{"formula": "orthorhombic Al₂GaP₃", "sg": "C222₁", "xc": "r²SCAN", "a [angstrom]": 5.464, "lattice parameter b [angstrom]": 16.40, "lattice constant c [angstrom]": 5.465, "mass per unit volume [g/cm3]": 2.938, "mean NN distance [angstrom]": 2.366}
{"formula": "monoclinic AuO₂Pd", "sg": "C2/m", "xc": "r²SCAN", "avg. NN distance at the Au site (2 neighbors) [angstrom]": 2.034}
{"formula": "rhombohedral BaPtSn₂", "sg": "R-3m", "xc": "GGA-PBEsol", "resistivity ρ at 300 K [μΩ cm]": 22.8}
{"formula": "tetragonal ordered Mg₀.₇₅Cd₀.₂₅Te", "sg": "P-4m2", "xc": "r²SCAN", "atomic volume [Å3/atom]": 34.2}
{"formula": "rhombohedral Al₂Se₃", "sg": "R-3m", "xc": "LDA", "ΔH_f [eV atom⁻¹]": -0.81, "experiment": "Al2Se3 (phase not stated): formation enthalpy = -135 kcal/mol (298 K)"}
{"formula": "NiAs-type NbS", "case": "-1.5% (10-10) biaxial strain", "xc": "LDA", "remark": "without LO-TO splitting", "highest optical phonon frequency at Γ [cm-1]": 416}
{"formula": "IrPdO4", "sg": "Cmmm", "case": "+1.5% biaxial strain in the (001) plane", "xc": "SevenNet-0 (machine-learned potential)", "lowest optical phonon frequency at Γ (imaginary shown as negative) [cm-1]": 91.72}
{"formula": "A15 AuTa₃", "sg": "Pm-3n", "xc": "r2SCAN-L", "calculated E_g [eV]": 0.00, "experiment": "band gap = 0 eV (A15, a metal, no gap)"}
{"formula": "Pt2Cu3Al3", "sg": "P-62m", "xc": "SevenNet-l3i5 (machine-learned potential)", "remark": "without LO-TO splitting", "highest optical phonon frequency at Γ [cm-1]": 349}
{"formula": "rhombohedral Pb₃Se₃SnTe", "sg": "R3m", "case": "-2% (0001) biaxial strain", "xc": "r²SCAN", "remark": "without LO-TO splitting", "highest optical phonon frequency at Γ [cm-1]": 157}
{"formula": "orthorhombic O₂Sn", "sg": "Pmn2₁", "xc": "GGA-PBEsol", "atomic volume [Å3/atom]": 11.4, "experiment": "O2Sn (P42/mnm): volume = 11.92 Å³/atom (diffraction)"}
{"formula": "orthorhombic ordered Sc₀.₂₅Ga₀.₅Al₀.₂₅N", "sg": "Cmmm", "case": "+3% (010) biaxial strain", "xc": "TPSS", "E(ε) − E(0) [meV per atom]": 16.33, "avg. in-plane stress (+ = tension) [GPa]": 8.607}
{"formula": "tetragonal ordered AlAs₀.₂₅Sb₀.₇₅", "sg": "P-4m2", "case": "under uniaxial strain of +2% in the [100] direction", "xc": "TPSS", "E(ε) − E(0) [meV per atom]": 2.791, "stress along the uniaxial loading direction (positive for tension) [GPa]": 1.598}
{"formula": "monoclinic Ag₃Cl₆CuNa₂", "sg": "C2", "xc": "GGA-PBEsol", "a [angstrom]": 12.57, "lattice parameter b [angstrom]": 6.023, "lattice constant c [angstrom]": 8.144, "mass per unit volume [g/cm3]": 3.574, "mean NN distance [angstrom]": 2.453, "angle between the a and c axes of the conventional cell [degrees]": 103.3}
{"formula": "alpha-Ga4GeO8", "sg": "C2/m", "xc": "r²SCAN", "a [angstrom]": 12.22, "lattice parameter b [angstrom]": 3.003, "lattice constant c [angstrom]": 9.400, "mass per unit volume [g/cm3]": 5.645, "mean NN distance [angstrom]": 1.850, "angle between the a and c axes of the conventional cell [degrees]": 125.1, "experiment": "a = 12.169, b = 3.005, c = 9.414 Å (diffraction, on the paper's own axes)"}
{"formula": "cubic RuTaTiW", "sg": "F-43m", "xc": "GGA-PBEsol", "compression modulus [GPa]": 248}